## KAlSbH in R3m, no. 160, biaxial ε_∥ = -1%, (0001) plane
r²SCAN results
remark: without LO-TO splitting
highest optical phonon frequency at Γ: 1605 cm-1

## Cu3Au-type Pt3In, biaxial ε_∥ = +1.6%, (111) plane
PET-OMAD-S (machine-learned potential) results
remark: without LO-TO splitting
highest optical phonon frequency at Γ: 183 cm-1

## Al2CO in R-3m, no. 166, biaxial ε_∥ = +1%, (11-20) plane
HSE results
remark: without LO-TO splitting
highest optical phonon frequency at Γ: 774 cm-1

## intermetallic ScZrRuIr in F-43m, no. 216
GGA-PBEsol results
remark: without LO-TO splitting
highest optical phonon frequency at Γ: 263 cm-1

## niobium tungsten sulfide NbWS4 in P2/m, no. 10
r²SCAN+rVV10 results
remark: without LO-TO splitting
highest optical phonon frequency at Γ: 410 cm-1

## 10H-ZnS, biaxial ε_∥ = -1.6%, (0001) plane
GGA-PBEsol results
remark: without LO-TO splitting
highest optical phonon frequency at Γ: 347 cm-1
measured: unstrained ZnS (F-43m): highest zone-centre phonon 277 cm⁻¹ (Raman scattering at room temperature)

## HfMoSe3Te in P3m1, on the lattice of TiMoSe3Te
r²SCAN+rVV10 results
remark: without LO-TO splitting
highest optical phonon frequency at Γ: 312 cm-1

## PbBiO2F in P21/m
r²SCAN results
remark: without LO-TO splitting
highest optical phonon frequency at Γ: 484 cm-1

## barium gold phosphide Ba2AuP in Fm-3m, no. 225
r²SCAN results
remark: without LO-TO splitting
highest optical phonon frequency at Γ: 140 cm-1

## ScTiZr6Cu4 in I4mm, -2.4% biaxial strain in the (001) plane
GGA-PBEsol results
remark: without LO-TO splitting
highest optical phonon frequency at Γ: 265 cm-1

## intermetallic TaMoIr2 in Pmmm, no. 47
GGA-PBEsol results
remark: without LO-TO splitting
highest optical phonon frequency at Γ: 231 cm-1

## AgNO3 in R-3c, no. 167
GGA-PBEsol results
remark: without LO-TO splitting
highest optical phonon frequency at Γ: 1289 cm-1